TaTiSn$_{2}$Se$_{8}$ (#12) / PET-OMat-S (machine-learned potential) / Hill-averaged shear modulus G$_{H}$ 17.99 GPa / Young's modulus (Voigt–Reuss–Hill average) 44.95 GPa / Poisson's ratio (Voigt–Reuss–Hill average) 0.249 / longitudinal wave speed c$_{L}$ in a polycrystal 3.065 km s⁻¹ / speed of sound (shear waves, polycrystal) 1.771 km s⁻¹ / Debye temperature (elastic) 196.4 K
Mg$_{3}$La$_{4}$Ag (#123) / v2-sregTM / average DOS within approximately ±0.2 eV of the Fermi level 1.068 states/eV per atom
Hf$_{2}$GeSiO$_{8}$ (#10), using the Hf$_{2}$SnSiO$_{8}$ cell parameters / MS1 / electron effective mass m* 0.40 m_0
NiTaMo4 (Cmmm) / PET-OMat-S (machine-learned potential) / lowest zone-center optical phonon frequency (negative if imaginary) 107.0 cm-1
FePdNi (I4mm) / AM05+SOC (remark: doubtful: it includes the strain energy of another functional's geometry) / E − E(C2/m) 4.73 meV per atom
CdSr$_{2}$MoO$_{5}$ (#71) / SevenNet-0 (machine-learned potential) (remark: doubtful: it relaxed to a cell whose proportions differ from the given one's by over 8%; without LO-TO splitting) / highest phonon wavenumber at q = 0 (without LO–TO splitting) 596 cm-1
Cd$_{3}$Zn$_{2}$Te$_{4}$Se (#8) / PET-OMat-S (machine-learned potential) / mean atomic volume 32.1 Å3/atom
FeSi (#194), NiAs-type before relaxation / MACE-MPA-0 (machine-learned potential) / E − E(P213) 137.2 meV per atom
LiSnCl$_{3}$ (#1) / MACE-MPA-0 (machine-learned potential) / mean atomic volume 30.0 Å3/atom
InTlF$_{6}$ (#148) / r²SCAN+rVV10 / calculated band gap 3.41 eV
ZnWO$_{4}$ (#13) / HSE06 hybrid DFT / unit cell dimension a 4.704 Å / b 5.747 Å / unit cell dimension c 4.928 Å / crystal density 7.809 g/cm^3 / mean distance to the closest neighbouring atom 1.870 Å [lab value: a = 4.68, b = 5.712, c = 4.933 Å (wolframite, powder x-ray diffraction, on the paper's own axes), density 7.87 g/cm³]
Ca$_{3}$In$_{3}$Si$_{2}$TaO$_{14}$ (#150) / HSE06 hybrid DFT / formation enthalpy -2.63 eV atom⁻¹
MgSnZn$_{2}$O$_{4}$ (#44) / rev-vdW-DF2 / formation enthalpy -1.54 eV atom⁻¹
VSn$_{2}$Se$_{6}$ (#12) / r²SCAN+D3(BJ) / average DOS within approximately ±0.2 eV of the Fermi level 0.326 states/eV per atom / spin polarization near E$_{F}$ 72.51 % / maximum local spin moment 1.448 Bohr magnetons
Nb2MnFeIr2Al2 (P-4m2), +1.5% biaxial strain in the (001) plane, other dimensions held / HSE06 hybrid DFT / calculated band gap 0.00 eV
K4Pt2Te3Se (Cm), +0.8% biaxial strain in the (100) plane / r²SCANh / calculated smallest direct gap 1.984 eV
Li$_{4}$HF$_{3}$ (#221), +1.5% [111] uniaxial strain, lateral dimensions fixed / HSE06 hybrid DFT (remark: doubtful: the differences between the cells may be largely numerical noise or rounding) / electron effective mass m* 1.20 m_0
Ag2CdGeSSe3 (Cm) / CAM-B3LYP / calculated band gap 3.49 eV
Pb4Ga4GeS12 (P-421c) / DD-PBE0 / calculated smallest direct gap 3.336 eV [lab value: band gap 2.35 eV (tetragonal, approximate)]
WMo2Co2 (I4mm) / AM05 / average DOS within approximately ±0.2 eV of the Fermi level 1.141 states/eV per atom / spin polarization near E$_{F}$ -51.67 % / maximum local spin moment 0.947 Bohr magnetons
FePt$_{2}$Pd$_{6}$ (#12) / DFT (PBEsol) / mean atomic volume 14.4 Å3/atom
Cd$_{2}$Pb$_{2}$SSe$_{2}$Te (#38) / r2SCAN meta-GGA (remark: doubtful) / electron effective mass m* 0.36 m_0
SbSO (#139), at 4 gigapascals / HSE06 hybrid DFT / mean atomic volume 16.5 Å3/atom
VPd3 (P63/mmc) / HISS / average DOS within approximately ±0.2 eV of the Fermi level 0.371 states/eV per atom / spin polarization near E$_{F}$ 28.20 % / maximum local spin moment 2.523 Bohr magnetons